Simulation summary

MoPd₁₂Sn₃ (P4/mmm) by DFT-r2SCAN → lattice constant a 3.975 Å, unit-cell parameter c 15.94 Å
Ba9Ga4 (I4/m) by MACE-MPA-0 (machine-learned potential) → C11 20.76 GPa, C12 12.66 GPa, C13 12.53 GPa, C33 26.07 GPa, C44 9.46 GPa
K₄Ag₂SbBi (Amm2) by DFT-PBEsol → computed band gap 1.09 eV
CsRbTe (P4/nmm) by CAM-B3LYP → computed maximum bandgap in the neighbourhood of the Fermi energy 5.037 eV, computed gap between the highest occupied and lowest unoccupied levels 5.037 eV
Ba₄SnF₁₀(1 0 1) surface (I4/m), 10.3 Å thick film by DFT-r2SCAN → computed band gap 4.80 eV
PdAu₁₂In₆(0001) surface (R3̄), 8.0 Å thick film by v2-sregTM → E_vac − E_F 4.54 eV
Hf₂ZrS₄Se₂, Zr-site Nb in a sheet, 1-in-4 replacement by TM → ionization potential 5.43 eV
BeLa₃AlS₇ (P6₃), S-site Bi (site 1 of 3), 1-in-28 replacement by OFR2 → total spin magnetic moment of the cell 1 μB, max. atomic spin moment m_s 0.321 μB
KRb₂Ag₃O₆ (P2/m) by r2SCAN-L → average volume per atom 16.9 Å³/atom
ordered Sn₀.₇₅Ge₀.₂₅O₂ (Cm), neutral Sn-site vacancy (site 2 of 3), supercell of 36 atoms by DFT-r2SCAN → total spin magnetic moment of the cell 4 μB, max. atomic spin moment m_s 0.786 μB
ordered Mg₀.₂₅Zn₀.₇₅Te(112̄0) surface (P3m1), 10.8 Å thick film by sX-LDA → computed direct band gap 2.560 eV [expt.: bulk Mg0.25Zn0.75Te (alloy, F-43m): band gap = 2.4 eV (UV-vis-NIR transmittance)]
scheelite-type ScVO4 (I41/a), (001) surface, 10.5 Å film by DFT-HSE06 → ionization potential 8.93 eV
YAlC(1 1 0) surface (Cmcm), 9.7 Å thick film by DFT-HSE06 → electronic density of states near the Fermi level (within about 0.2 eV) 0.377 states/eV per atom
SrPb2Se3 (Immm) by HSE12s → computed band gap 1.78 eV
Mg₃CdZn₂S₆ (Cm), neutral antisite Cd on the Zn sublattice (site 2 of 2), 36 atoms per supercell, pure elements as reference by DFT-PBEsol → E_form 0.33 eV
LaPd2Ga (P63/mmc) by DFT-PBEsol (remark: without LO-TO splitting) → highest-frequency Γ mode without LO–TO splitting 189 1/cm
ordered In₀.₅Ga₀.₅P(0 1 0) surface (Cm), 10.0 Å thick film by DFT-PBEsol → EA 4.30 eV
Cs₂MoOCl₅(1 0 0) surface (I4mm), 10.7 Å thick film by DFT-r2SCAN → max. atomic spin moment m_s 0.481 μB
Fe₄PdPtB₄ (P4/m) by DFT-PBEsol → magnetic moment per atom 0.74 μB per atom
TiGe₃O₈ (P2/m), neutral Ge-site vacancy (site 1 of 2), supercell of 48 atoms by HLE17 (remark: doubtful: the moment doesn't fit the electron count, so bands are partly filled on this k-mesh) → total spin magnetic moment of the cell 3.889 μB, max. atomic spin moment m_s 0.748 μB
La₂GaTe(0 0 1) surface (Cmcm), 13.1 Å thick film by DFT-r2SCAN → E_vac − E_F 2.71 eV
YCu4P2 (P42/mnm) by DFT-r2SCAN → formation energy from the elements -0.61 eV/atom
SrRh₆As₄ (P6̄m2), neutral Rh-site vacancy (11-fold site), supercell of 33 atoms by DFT-r2SCAN → electronic density of states near the Fermi level (within about 0.4 eV) 0.446 states/eV per atom
ordered Sn₀.₂₅Ge₀.₇₅Se₀.₇₅Te₀.₂₅(112̄0) surface (R3m), 6.1 Å thick film by DFT-r2SCAN → EA 4.24 eV